First-principles data

crystal & symmetry & system & functional & remark & result & observed \\
\hline
Ti₅SiN₈ & F-43m & (001) biaxial strain, ε = +2% & mBJ & - & mean electron mass 0.45 m_e & - \\
SnReS₂Se₂ & Cm & - & rVV10 & - & density of states within about 0.2 eV of the Fermi level 0.485 states/eV per atom; spin polarisation near the Fermi level 30.10 % & - \\
CuI & - & sheet & PET-OMat-S (machine-learned potential) & without LO-TO splitting & top optical phonon 163 cm-1 & - \\
1T-TaSe₂ & - & (0001) biaxial strain, ε = -1.5% & PBE+D3(BJ) & - & strain normal to the (0001) plane 0.860 % & - \\
HfZr₅N₆ & Pmmm & under +1.8% shear between [010] and [100] & DFT (PBEsol) & - & density of states within about 0.4 eV of the Fermi level 0.314 states/eV per atom; energy relative to the unstrained cell 1.620 meV/atom; shear stress 2.356 GPa & - \\
ordered Ba₀.₅Ca₀.₅HfO₃ & P4/mmm & in the unit cell of SrCaHf₂O₆ & DFT (PBE) & - & calculated smallest direct gap 3.819 eV & - \\
RuCuAl₄ & Cmmm & (100) biaxial strain, ε = -1.5% & DFT (PBEsol) & - & calculated band gap 0.00 eV & - \\
3C-AlN & - & - & PW91 & - & static permittivity 8.5 & AlN (F-43m): static permittivity = 8.07 (film, from the ellipsometric dielectric function) \\
PtPd₂NiSi₄ & Pm & (001) biaxial strain, ε = +3% & PET-OMat-S (machine-learned potential) & - & volume 14.8 Å³/atom & - \\
Pb₂AlNbO₆ & Pmm2 & - & DFT (PBEsol) & - & volume 12.2 Å³/atom & - \\
YSc₂InN₄ & R3m & (0001) biaxial strain, ε = -1.2% & DFT (PBEsol) & - & volume 12.1 Å³/atom & - \\
TiS₂ & P-3m1 & ε_[11-20] = +1.5%, uniaxial & PBE+D3(BJ) & - & mean transverse strain -0.268 % & - \\